Crystal; Space group; System; Theory; Remark; Result; experimental value
tetragonal BaCr₂As₂; I4/mmm; -; DFT-PBE; -; "density of states N(E) averaged over approximately EF ± 0.4 eV 0.652 states/eV per atom; max. atomic spin moment ms 2.524 μ_B"; ordered moment = 1.88 μB (for Cr, at 2 K, by neutron diffraction, on a powder)
osbornite (titanium nitride); -; (001) face, film thickness 8.5 Å; DFT-PBE; -; surface energy γ 1.30 J/m^2; -
C54 TiSi2; Fddd; -; WC; -; density of states N(E) averaged over approximately EF ± 0.4 eV 0.348 states/eV per atom; -
orthorhombic CaCdS₂O₈; Amm2; -; revPBE+D3(BJ); doubtful: it includes the strain energy of another functional's geometry; formation enthalpy -1.81 eV atom⁻¹; -
orthorhombic SnSi₅; Imm2; -; DFT (LDA); doubtful: it includes the strain energy of another functional's geometry; formation enthalpy 0.07 eV atom⁻¹; -
orthorhombic ordered Hf₀.₅Ti₀.₅VO₄; Immm; -; MACE-MPA-0 (machine-learned potential); -; "ω_max(Γ) of the simulation cell 728.2 1/cm; TiVO₄–HfVO₄ mixing energy (Cmmm endmembers as reference) 6.644 meV per atom"; -
orthorhombic bismuth oxysulfide (Bi₂O₂S); Fmmm; neutral point defect V_O, 25-atom supercell, referenced to the pure elements; DFT (r2SCAN); doubtful: the cell isn't fully relaxed; defect formation energy 3.69 eV; -
orthorhombic Nb₃V (100) surface; Pmma; film thickness 8.0 Å; DFT-PBEsol; -; "average nearest-neighbor distance ⟨dNN⟩ 2.606 angstrom; distance between the top and bottom atomic planes of the slab 6.186 angstrom; shortest nearest-neighbor distance 2.399 angstrom"; -
orthorhombic Ti₂Nb₃CN₄ (010) surface; Immm; film thickness 4.3 Å; DFT-PBE; doubtful: it includes the strain energy of another functional's geometry; surface energy γ 1.29 J/m^2; -
monoclinic Te₅Se (100) surface; P2; film thickness 5.8 Å; DFT-PBE; -; "average nearest-neighbor distance ⟨dNN⟩ 2.770 angstrom; distance between the top and bottom atomic planes of the slab 3.342 angstrom; shortest nearest-neighbor distance 2.647 angstrom"; -
trigonal TiAsI; P3m1; two-dimensional (2D) nanosheet, layer number N = 1; HSEsol; -; calculated Eg (direct) 1.586 eV; -
monoclinic Ni₂Cu₃ (100) surface; C2/m; film thickness 3.6 Å; r2SCAN+rVV10; -; work function Φ 4.73 eV; -
orthorhombic GeZrO₄ (100) surface; Cmmm; film thickness 13.2 Å; DFT-PBE; -; ionisation energy 7.68 eV; -
alpha-cobalt; -; -; DFT-PBE; -; V/N 10.8 Å³/atom; volume = 11.07 Å³/atom (diffraction)
orthorhombic Co₃NiSi₈; Cmmm; point defect Au_Co (site 2 of 2), 1 in every 6 substituted; vdW-DF; doubtful: it includes the strain energy of another functional's geometry; energy of substitution 2.47 eV; -
MgSb2O6; P42/mnm; neutral Sb-on-Mg antisite, 36-atom cell, from the pure elements; LAK; doubtful: it includes the strain energy of another functional's geometry; defect formation energy 8.40 eV; -
trigonal ordered Sn₀.₂₅Si₀.₂₅Ge₀.₅; P3m1; neutral point defect V_Ge (site 6 of 6), supercell of 36 atoms; DFT (r2SCAN); doubtful; "total spin magnetic moment of the cell 0.308 μ_B; max. atomic spin moment ms 0.041 μ_B"; -
orthorhombic TiTaSi₄; Amm2; neutral point defect Hᵢ, supercell of 30 atoms; r2SCAN+SOC; -; density of states N(E) averaged over approximately EF ± 0.4 eV 0.392 states/eV per atom; -
rhombohedral ScSbSeTe₂; R3m; -; LAK; -; CBM effective mass 0.36 m_e; -
TiO2; Pnma; (001) surface, 4.5 Å film; DFT-PBEsol; -; ionisation energy 6.42 eV; TiO2 (P42/mnm): ionisation energy = 7.36 eV (single crystal, (001) face, photoelectron spectroscopy)
rhombohedral ordered In₀.₅Al₀.₅As; R3m; (0001) biaxial strain ε = -1.2% (a {111} plane of the underlying cubic structure); DFT-PBE; -; "lattice parameter a 4.156 angstrom; unit cell dimension c 20.77 angstrom"; -
rhombohedral CdPSe₃; R-3; point defect S_P, doped with 25% sulfur; r2SCAN+D3(BJ); doubtful: the moment doesn't fit the electron count, so bands are partly filled on this k-mesh; "total spin magnetic moment of the cell 0.875 μ_B; max. atomic spin moment ms 0.169 μ_B"; -
orthorhombic TiGeSi (110) surface; Fdd2; film thickness 4.2 Å; DFT (r2SCAN); -; work function Φ 4.51 eV; -
trigonal ordered Cd₀.₅Mg₀.₅Te; P3m1; -; DFT-PBEsol; -; calculated Eg (direct) 1.137 eV; -